DFT results

Compound; Symmetry; Functional; Remark; Result; experiment
monoclinic bismuth scandium oxide; -; HSE06; -; "calculated least direct gap 4.18 eV; density 7.26 g/cm³; energy above competing phases 36 meV/atom"; -
θ-aluminium oxide; No. 12; HSE06; -; calculated least direct gap 6.88 eV; Al2O3 (α (sapphire), R-3c): band gap 8.8 eV
NdSiBO5; P31; HSE06; 4f levels left out; "calculated least direct gap 7.26 eV; calculated band gap with spin-orbit coupling 7.19 eV"; -
Ca₂CdAs₂; No. 36; r2SCAN; -; calculated least direct gap 1.35 eV; band gap 1.0 eV (UV/vis absorption)
NaGaP; No. 12; HSE06; -; "calculated least direct gap 1.37 eV; density 3.18 g/cm³; energy above competing phases -11 meV/atom"; -
Ba₂ZnN₂; No. 139; HSE06; -; calculated least direct gap 1.27 eV; -
YCrO4F; C2/m; HSE06; -; calculated least direct gap 3.96 eV; -
BaZnGeSe4; Ama2; r2SCAN; -; calculated least direct gap 2.02 eV; band gap 2.46 eV (powder)
Sr₃GeO₅; No. 108; HSE06; -; calculated least direct gap 4.43 eV; -
Sr₆CaHf(BO₃)₆; No. 148; r2SCANh; -; "calculated least direct gap 6.27 eV; density 4.50 g/cm³; energy above competing phases -4 meV/atom"; -
SiTe (silicon monotelluride); No. 36; HSE06; -; calculated least direct gap 1.07 eV; -
SnAsN₃; No. 4; HSE06; -; calculated least direct gap 3.01 eV; -